First-principles data

With PET-MAD-S 1.6+D3(BJ) (machine-learned potential), we obtain for GaAlAsSb [R3m] (+2% biaxial strain in the (0001) plane, other dimensions held) a lowest optical phonon frequency at Γ (imaginary shown as negative) of 60.76 cm⁻¹.

With PET-OMat-S (machine-learned potential), we obtain for Fe6Co [C2/m, No. 12] a lowest optical phonon frequency at Γ (imaginary shown as negative) of 122.4 cm⁻¹.

With DFT (PBEsol), we obtain for NbSiC2 [P3m1, No. 156] a lowest optical phonon frequency at Γ (imaginary shown as negative) of 82.41 cm⁻¹.

With PBE+D3(BJ), we obtain for Mo2SSe2Te [P3m1, No. 156] (+1.6% biaxial strain in (0001), no Poisson relaxation) a lowest optical phonon frequency at Γ (imaginary shown as negative) of 30.13 cm⁻¹.

Calculations on hcp Cu [P63/mmc] with DFT (PBE) yield a lowest optical phonon frequency at Γ (imaginary shown as negative) of 113.3 cm⁻¹.

Calculations on TiAlC2 [P4/mmm, No. 123] with DFT (PBE) yield a lowest optical phonon frequency at Γ (imaginary shown as negative) of 215.7 cm⁻¹.

Calculations on Co5Pt3Ni2 [P4/mmm, No. 123] with EAM (force field) yield a lowest optical phonon frequency at Γ (imaginary shown as negative) of 47.39 cm⁻¹.

Calculations on SrCaMg4Bi4 [P2/m, No. 10] with SevenNet-l3i5 (machine-learned potential) yield a lowest optical phonon frequency at Γ (imaginary shown as negative) of 34.76 cm⁻¹.

Calculations on Ti3Al [P6_3/mmc, No. 194] (-2.25% biaxial strain in (0001), no Poisson relaxation) with EAM (force field) yield a lowest optical phonon frequency at Γ (imaginary shown as negative) of 134.5 cm⁻¹.

Calculations on MgZnSe2 [R3m, No. 160] (+1.5% biaxial strain in (0001), no Poisson relaxation) with DFT (LDA) yield a lowest optical phonon frequency at Γ (imaginary shown as negative) of 52.92 cm⁻¹.

With SevenNet-0 (machine-learned potential), we obtain for Co4GeSi3 [Pmc2_1, No. 26] a lowest optical phonon frequency at Γ (imaginary shown as negative) of 74.66 cm⁻¹.

With DFT (PBEsol), we obtain for wurtzite GaAs [P6_3mc, No. 186] (uniaxial strain ∥ [1-100]: -0.8%) a lowest optical phonon frequency at Γ (imaginary shown as negative) of 52.53 cm⁻¹.

Calculations on Zn2SSe [P3m1, No. 156] (at 1 GPa) with DFT (PBEsol) yield a lowest optical phonon frequency at Γ (imaginary shown as negative) of 59.10 cm⁻¹ and a mean electronic dielectric constant ε∞ of 6.592.

Calculations on K2Ca2AsSb [P4mm, No. 99] with PET-OMAD-S (machine-learned potential) yield a lowest optical phonon frequency at Γ (imaginary shown as negative) of 46.06 cm⁻¹.

With PET-OMat-S (machine-learned potential), we obtain for MgCdCo2O4 [P3m1, No. 156] (remark: not the ground state) a lowest optical phonon frequency at Γ (imaginary shown as negative) of 26.13 cm⁻¹.

With SevenNet-l3i5 (machine-learned potential), we obtain for InAlS3 [R32] a lowest optical phonon frequency at Γ (imaginary shown as negative) of 74.16 cm⁻¹.

With DFT (LDA), we obtain for InAl3Sb4 [R3m, No. 160] (in the InGa3Sb4 lattice) a lowest optical phonon frequency at Γ (imaginary shown as negative) of 31.48 cm⁻¹.

Calculations on SnSiO4 [F-43m, No. 216] with revPBE yield a lowest optical phonon frequency at Γ (imaginary shown as negative) of -154.2 cm⁻¹.

With SevenNet-0 (machine-learned potential), we obtain for Zn2GaAl3O8 [Cm, No. 8] a lowest optical phonon frequency at Γ (imaginary shown as negative) of 107.1 cm⁻¹.

Calculations on In2GaAlO6 [R3, No. 146] with DFT (PBEsol) yield a lowest optical phonon frequency at Γ (imaginary shown as negative) of 138.2 cm⁻¹, a mean electronic dielectric constant ε∞ of 4.435, a long-wavelength index of refraction (isotropic average) of 2.106 and a birefringence (ne − no) of -0.067.

With DFT (PBEsol), we obtain for KAlMo2O8 [P-3m1, No. 164] a lowest optical phonon frequency at Γ (imaginary shown as negative) of 39.32 cm⁻¹, a mean electronic dielectric constant ε∞ of 3.101, a long-wavelength index of refraction (isotropic average) of 1.761 and a birefringence (ne − no) of -0.046.

Calculations on LaInGe [P-6m2, No. 187] with PET-OMat-S (machine-learned potential) yield a lowest optical phonon frequency at Γ (imaginary shown as negative) of -56.71 cm⁻¹.

Calculations on Nb2AsP [Imm2, No. 44] with PET-OMat-S (machine-learned potential) yield a lowest optical phonon frequency at Γ (imaginary shown as negative) of 154.7 cm⁻¹.

Calculations on Co2PtNiSi4 [Pm, No. 6] with GFN1-xTB (tight binding) (remark: doubtful: it relaxed to a cell whose proportions differ from the given one's by over 8%) yield a lowest optical phonon frequency at Γ (imaginary shown as negative) of 83.62 cm⁻¹.

With PET-OMAD-S (machine-learned potential), we obtain for SrAlSnH [P3m1] a lowest optical phonon frequency at Γ (imaginary shown as negative) of 109.5 cm⁻¹.

With revPBE, we obtain for TiTaRu2 [Fm-3m, No. 225] a lowest optical phonon frequency at Γ (imaginary shown as negative) of 160.4 cm⁻¹.

Calculations on CeO2 [I4_1/amd, No. 141] with DFT (PBEsol) yield a lowest optical phonon frequency at Γ (imaginary shown as negative) of 110.9 cm⁻¹ and a mean electronic dielectric constant ε∞ of 5.698. As measured, CeO2 (Fm-3m) has an electronic permittivity of 5.31 (single crystal, transmissivity and reflectivity).

With DFT (PBEsol), we obtain for fluorite-type PtSn2 a lowest optical phonon frequency at Γ (imaginary shown as negative) of 130.4 cm⁻¹.

With PET-OMat-S (machine-learned potential), we obtain for SnP3 [R-3m] a lowest optical phonon frequency at Γ (imaginary shown as negative) of 70.10 cm⁻¹.

With SevenNet-0+D3(BJ) (machine-learned potential), we obtain for In4AlP5 [R3m, No. 160] a lowest optical phonon frequency at Γ (imaginary shown as negative) of 40.04 cm⁻¹.

Calculations on anatase (TiO2) with DFT (PBE) yield a lowest optical phonon frequency at Γ (imaginary shown as negative) of 111.9 cm⁻¹, a mean electronic dielectric constant ε∞ of 6.662, a long-wavelength index of refraction (isotropic average) of 2.581 and a birefringence (ne − no) of -0.105. As measured, it has an electronic permittivity of 6.25 (anatase, single crystal, from square of refractive index), a refractive index of 2.52 (anatase, mean index) and a size of the birefringence of 0.073 (anatase, at 589 nm).

Calculations on Cr2WAlN4 [P3m1, No. 156] with MACE-MPA-0 (machine-learned potential) yield a lowest optical phonon frequency at Γ (imaginary shown as negative) of 52.20 cm⁻¹.